RPBE gives Os<sub>2</sub>Si<sub>3</sub> (space group No. 60) a unit-cell parameter a of 11.281 angstrom, a unit-cell parameter b of 9.056 angstrom and a lattice parameter c of 5.644 angstrom. Experimentally, it has a = 11.094, b = 8.927, c = 5.551 Å (diffraction, on the paper's own axes).
r2SCAN0 predicts that InAlP2 (space group I-42d) has a unit-cell parameter a of 5.665 angstrom and a lattice parameter c of 11.279 angstrom.
BLYP gives NdB<sub>4</sub> (space group No. 127) a unit-cell parameter a of 7.294 angstrom and a lattice parameter c of 4.169 angstrom. Measurements on it find a = 7.219, c = 4.102 Å (tetragonal).
vdW-DF-cx gives stage-1 RbC<sub>8</sub> a longitudinal sound velocity of 8.83 km s⁻¹, a shear wave velocity of 5.28 km s⁻¹ and a Debye temperature (Θ<sub>D</sub>) of 356 K. When it is measured, the Debye temperature is 361.9 K (calorimetric, low-temperature calorimetry).
optB86b-vdW gives fcc Ir (space group Fm-3m) a total magnetic moment per atom of 0.00 Bohr magnetons per atom.
BLYP gives CdI2-type CoI<sub>2</sub> (remark: it relaxed far from the starting structure) a ΔH<sub>f</sub> of -0.04 eV/atom. In experiments on it, the formation enthalpy is -88.7 kJ/mol, or -0.306 eV/atom (298 K).
MS2 predicts that orthorhombic BeSiN2 (space group Pna21) has an isotropic shear modulus of 185 GPa, a tensile modulus (isotropic) of 441 GPa, a Poisson coefficient ν in the isotropic approximation of 0.190, an elastic stiffness coefficient c<sub>11</sub> of 526 GPa, an elastic stiffness coefficient c<sub>12</sub> of 126 GPa and an elastic stiffness coefficient c<sub>13</sub> of 82.2 GPa.
r2SCAN+D4 gives V (space group Im-3m) a unit-cell parameter a of 2.976 angstrom. Measurements on it find a = 3.04 Å (bcc, 298 K).
PBE0 predicts that BiTeCl (space group No. 186) has a calculated minimum vertical gap between the valence and conduction bands of 2.80 eV. Experimentally, BiTeCl (P63mc) has a band gap of 0.77 eV (an absorption edge that doping may raise slightly, at 5 K, by infrared transmission, on thin flakes).
revPBE+D3 predicts that pseudobrookite-type MgTi<sub>2</sub>O<sub>5</sub> has a bulk modulus B of 165 GPa. In the lab, MgTi2O5 (Cmcm) shows a bulk modulus of 167 GPa (single crystal, high-pressure single-crystal X-ray diffraction to 8 GPa).
DFT (r2SCAN) predicts that trigonal Se (space group P3221) (on the r2SCAN+rVV10 structure) has a high-frequency relative permittivity of 10.7. As measured, Se (P3221) has an electronic permittivity of 11.6 (gray (trigonal), along c, high frequency).
mBJ predicts that Pb<sub>4</sub>V<sub>2</sub>O<sub>4</sub>(Se<sub>2</sub>O<sub>5</sub>)(SeO<sub>3</sub>)<sub>4</sub> (space group No. 43) (on the r2SCAN structure) has a calculated minimum vertical gap between the valence and conduction bands of 2.80 eV.
B3LYP gives BeAl<sub>2</sub>O<sub>4</sub> (space group No. 62) (on the r2SCAN structure) a calculated minimum vertical gap between the valence and conduction bands of 8.83 eV. In experiments on BeAl2O4 (Pnma), the band gap is 9.0 eV (single crystal, 300 K, estimate from VUV reflection and luminescence excitation spectra).
rVV10 predicts that Ta<sub>2</sub>AlC MAX phase has a bulk modulus B of 193 GPa. As measured, it has a bulk modulus of 251 GPa (by compression in a diamond-anvil cell).
B3LYP gives zincblende BN a calculated band gap of 6.54 eV. Experiment gives BN (F-43m) a band gap of 6.36 eV (zincblende, 298 K).
optB88-vdW gives Ru an isotropic shear modulus of 191 GPa, a tensile modulus (isotropic) of 476 GPa, a Poisson coefficient ν in the isotropic approximation of 0.246, an elastic stiffness coefficient c<sub>11</sub> of 560 GPa, an elastic stiffness coefficient c<sub>12</sub> of 184 GPa and an elastic stiffness coefficient c<sub>13</sub> of 174 GPa. In the lab, it shows a shear modulus of 172.7 GPa, a Young's modulus of 414 GPa (annealed), a Poisson's ratio of 0.25 (hcp), a C11 of 562.6 GPa (hcp), a C12 of 187.8 GPa (hcp) and a C13 of 168.2 GPa (hcp, single crystal, 298 K).
r2SCAN+D4 predicts that β-Na<sub>2</sub>S<sub>2</sub> (space group No. 194) has a volume per atom of 21.7 Å3/atom. When Na2S2 (R-3m) is measured, the volume is 26.23 Å³/atom (diffraction).
vdW-DF2 predicts that C15 ZrCr2 (space group Fd-3m) has a total magnetic moment per atom of 0.00 Bohr magnetons per atom.
vdW-DF3-opt2 gives layered lithium cobalt oxide a calculated band gap of 1.09 eV.
r2SCAN0 predicts that RbTiO(AsO<sub>4</sub>) (space group No. 33) has a volume per atom of 14.7 Å3/atom. Experimentally, it has a volume of 14.89 Å³/atom (295 K, diffraction).
optB86b-vdW predicts that rocksalt MgS (space group No. 225) (remark: without LO-TO splitting) has a maximum zone-center phonon frequency (no LO-TO splitting) of 237 cm^-1. In the lab, it shows a highest zone-centre phonon of 240 cm⁻¹ (infrared spectroscopy).
revTPSS gives TbVO4 (space group I41/amd) (remark: 4f levels left out) a calculated minimum vertical gap between the valence and conduction bands of 3.04 eV.
rev-vdW-DF2 predicts that awaruite (FeNi<sub>3</sub>) has a total magnetic moment per atom of 1.19 Bohr magnetons per atom. Experimentally, it has a saturation moment per atom of 1.22 μB (single crystal, 300 K, atomically ordered, volume magnetization).
RPBE gives SmRh2 (space group Fd-3m) a volume per atom of 18.8 Å3/atom. Experiment gives it a volume of 17.86 Å³/atom (diffraction).
optB88-vdW gives permingeatite (Cu<sub>3</sub>SbSe<sub>4</sub>) a ΔH<sub>f</sub> of -0.17 eV/atom. Experiment gives Cu3SbSe4 (I-42m) a formation enthalpy of -178.6 kJ/mol (powder, 298 K, EMF).
HSEsol predicts that orthorhombic perovskite NdScO<sub>3</sub> has a volume per atom of 12.6 Å3/atom. When it is measured, the volume is 12.91 Å³/atom (diffraction).
optB88-vdW predicts that SrGeO<sub>3</sub> (space group No. 221) has a unit-cell parameter a of 3.839 angstrom.
r2SCAN+D3 predicts that layered perovskite Sr2RuO4 (space group I4/mmm) has a unit-cell parameter a of 3.879 angstrom and a lattice parameter c of 12.646 angstrom. Experiment gives it a = 3.869, c = 12.746 Å (295 K, diffraction).
DFT (r2SCAN) predicts that LiBO<sub>2</sub> (space group No. 14) has a unit-cell parameter a of 5.827 angstrom, a unit-cell parameter b of 4.357 angstrom, a lattice parameter c of 6.413 angstrom and an angle β between lattice vectors a and c of 114.89 °. Measurements on it find a = 5.853, b = 4.346 Å (monoclinic, infinite BO2 chains, single crystal, P2_1/c setting, single-crystal XRD, on the paper's own axes).
r2SCAN0 predicts that YGa<sub>2</sub> (space group No. 191) has a ΔH<sub>f</sub> of -0.81 eV/atom. Experimentally, YGa2 (P6/mmm) has a formation enthalpy of -204.3 kJ/mol, or -0.7058 eV/atom (powder, high-temperature direct synthesis calorimetry).
hybrid DFT (HSE06) predicts that perovskite NaOsO<sub>3</sub> has a calculated minimum vertical gap between the valence and conduction bands of 1.78 eV. In experiments on it, the band gap is 0.1 eV (extrapolated to 0 K, by optical conductivity).
vdW-DF-cx gives Heusler Ru2MnGa (space group Fm-3m) (remark: in its own antiferromagnetic order) a total magnetic moment per atom of 0.00 Bohr magnetons per atom.